Simulation summary

compound & space group & system & functional & remark & static dielectric constant & expt. \\
\hline
rhombohedral BiCsS$_2$ & No. 160 & - & DFT-PBEsol & - & 35.1 & - \\
Mg2V2O7 & P-1 & - & DFT-r2SCAN & - & 11.8 & static permittivity 10.5 (polycrystal, microwave dielectric measurement) \\
tetragonal CsHI$_2$ & No. 140 & - & DFT-PBEsol & - & 7.5 & - \\
tetragonal YBaSe$_2$F & No. 123 & -3% biaxial strain parallel to (001) & DFT-r2SCAN & - & 22.3 & - \\
tetragonal AgCs$_5$O$_2$Te & No. 123 & - & DFT-PBEsol & doubtful & 11.1 & - \\
monoclinic Hf$_3$N$_4$ & No. 12 & -0.75% biaxial strain parallel to (001) & DFT-r2SCAN & doubtful & 39.9 & Hf3N4 (amorphous): static permittivity 30 (film, grown by atomic layer deposition) \\
orthorhombic Sr$_2$OI$_2$ & No. 72 & - & DFT-r2SCAN & - & 10.1 & - \\
rhombohedral BiInO$_3$ & No. 148 & at p = 2 GPa & DFT-r2SCAN & - & 26.4 & BiInO3 (Pnma): static permittivity 45 (film, impedance analyser) \\
orthorhombic GaAlZnO$_4$ & No. 74 & - & r²SCAN+D4 & - & 9.4 & - \\
K2PdF3Cl & Amm2 & - & DFT-PBEsol & - & 5.6 & - \\
orthorhombic Ba$_4$SeS$_2$Te & No. 47 & - & DFT-r2SCAN & - & 16.2 & - \\
SrSnO3 & Cmcm & -1.6% uniaxial strain along [100] & DFT-r2SCAN & - & 11.5 & unstrained SrSnO3 (perovskite, Pnma): static permittivity 18 (ceramic, 293 K, at 1 MHz) \\
rhombohedral RaSnF6 & R-3, rhombohedral & under an applied pressure of 6 GPa & r²SCAN+D3(BJ) & - & 6.9 & - \\
monoclinic Ga$_2$Li$_2$Se$_3$Te & No. 5 & - & DFT-r2SCAN & - & 8.5 & - \\
tetragonal CdMgK$_2$As$_2$ & No. 115 & - & DFT-PBEsol & doubtful & 15.6 & - \\
monoclinic V$_2$MgO$_6$ & No. 12 & -1.2% uniaxial deformation along [100] & DFT-r2SCAN & doubtful: a label or description may not fit the structure that was computed & 11.6 & - \\